trigonal ordered SnPbS$_{0.5}$Se$_{1.5}$ (P3m1, no. 156); M05-2X; theoretical E$_{gap}$: 3.2 eV
tetragonal ordered BiSb$_2$O$_4$Br$_{0.5}$Cl$_{0.5}$ (I4/mmm, no. 139); SevenNet-l3i5 (machine-learned potential); c$_{44}$: 9.05 GPa; Poisson's ratio (Voigt–Reuss–Hill average): 0.309; longitudinal acoustic velocity (polycrystalline average): 3.492 km s⁻¹; isotropic aggregate V$_S$: 1.836 km s⁻¹; θ$_D$ from the mean sound velocity: 237.8 K
Zr2Ni3 (Cmce); SevenNet-0 (machine-learned potential); lowest ω$_{opt}$(Γ) (< 0 if imaginary): -67.71 cm⁻¹
AgSbS16F6 (C2/c), at 2 GPa; rVV10 (remark: without LO-TO splitting); ω$_{max}$(Γ): 593 cm⁻¹
cubic LiLuNiSn (F$\bar{4}$3m, no. 216); r²SCAN; hole conductivity effective mass (directional harmonic mean): 0.260 m_0
rhombohedral Sr$_2$MnBr$_6$ (R$\bar{3}$, no. 148); rev-vdW-DF2; net magnetic moment μ: 0.6 μ_B/atom
rhombohedral Ca$_2$BiSbO$_6$ (R$\bar{3}$, no. 148); r²SCAN (remark: doubtful); hole conductivity effective mass (directional harmonic mean): 1.701 m_0
tetragonal KAlTe$_2$ (P4$_2$/m, no. 84), +3% biaxial strain parallel to (001); r²SCAN; conduction-band effective mass: 0.76 m_0
rhombohedral Y$_2$Zn$_{17}$ (R$\bar{3}$m, no. 166), +2.4% biaxial strain parallel to (0001); PBEsol; V/N: 16 Å³ per atom [expt.: unstrained Y2Zn17 (R-3m): volume = 16.07 Å³/atom (diffraction)]
monoclinic NpSi (P2$_1$/m, no. 11), +1.5% biaxial strain parallel to (100); MS-B86bl; net magnetic moment μ: 0.0 μ_B/atom
monoclinic Cd$_2$HgS$_3$ (Cc, no. 9); PET-OMat-S (machine-learned potential); K$_0$: 52 GPa
monoclinic ordered Rb$_{1.5}$K$_{0.5}$ZnPb (Pm, no. 6), -0.75% biaxial strain parallel to (001); PET-OMAD-S (machine-learned potential); V/N: 39 Å³ per atom
tetragonal Zn$_2$InSb$_2$ (I4/mmm, no. 139), -2.4% biaxial strain parallel to (110); LDA (VWN); DOS within ~0.2 eV of E$_F$: 0.363 states/eV per atom
hexagonal nickel dioxide (P6$_3$mc, no. 186); r2SCAN+D3(BJ); K$_0$: 80 GPa
CdI2-type silicon disulfide, +6.75% [0001]/[11$\bar{2}$0] shear strain; PET-OMAD-S+D3(BJ) (machine-learned potential); strain energy: 3.841 meV per atom; τ$_{shear}$: 0.988 GPa
cubic cesium zirconium iodide; r²SCAN; V/N: 46 Å³ per atom
cubic MoGa$_6$ (Fm$\bar{3}$m, no. 225); PET-OMat-S (machine-learned potential) (remark: doubtful: the cell is unstable against strain in DFT); shear modulus (VRH average): 50.19 GPa; modulus of elasticity (Hill average): 125.9 GPa; c$_{11}$: 158.5 GPa; c$_{12}$: 49.05 GPa; c$_{44}$: 47.36 GPa; Poisson's ratio (Voigt–Reuss–Hill average): 0.255
ZrPd2Co (P4/mmm); MACE-MPA-0 (machine-learned potential); V/N: 15 Å³ per atom
monoclinic CuNiCo$_2$O$_4$ (P2/m, no. 10); r²SCAN; E$_{form}$: -1.1 eV/atom
rhombohedral LuSiO (R$\bar{3}$m, no. 166); r2SCAN-L; conduction-band effective mass: 0.79 m_0
L12 Ni$_3$Pt (Pm$\bar{3}$m, no. 221); LDA; DOS within ~0.2 eV of E$_F$: 1.730 states/eV per atom; spin polarisation near the Fermi level: -51.60 %; maximum local spin moment: 0.555 μ_B
monoclinic C$_8$H$_{18}$N$_2$S$_4$ (C2/m, no. 12); r2SCAN+D3(BJ)-ATM; conduction-band effective mass: 1.55 m_0
ScCoTiSi2 (C2/m); r²SCAN; unit cell dimension a: 9.524 Å; b lattice parameter: 3.888 Å; cell parameter along the c axis: 9.187 Å; calculated density: 4.665 g cm⁻³; mean distance to the closest neighbouring atom: 2.410 Å; β (conventional cell): 119.5 deg
B2 ruthenium aluminide, +0.8% biaxial strain parallel to (110); r²SCAN; V/N: 13 Å³ per atom [expt.: unstrained RuAl (Pm-3m): volume = 13.39 Å³/atom (diffraction)]